Formula & Symmetry & Case & experiment & Method & Maximum atom-resolved spin moment [Bohr magnetons] \\
\hline
orthorhombic NbCrP & Pnma & - & - & DFT (PBE) & 1.390 \\
cubic Pb₂FeTaO₆ & Fm3̄m & ferromagnetic order & Pb2FeTaO6 (alloy, R3m): ordered moment = 3.08 μB (for Fe, 10 K, neutron powder diffraction) & revTPSS & 4.043 \\
MnS & R-3m & - & MnS (α, Fm-3m): ordered moment = 5 μB (for Mn, low temperature, neutron diffraction) & DFT-LDA & 4.293 \\
orthorhombic Sr₃Ti₂CrO₉ & Cmmm & - & - & r2SCAN meta-GGA & 2.060 \\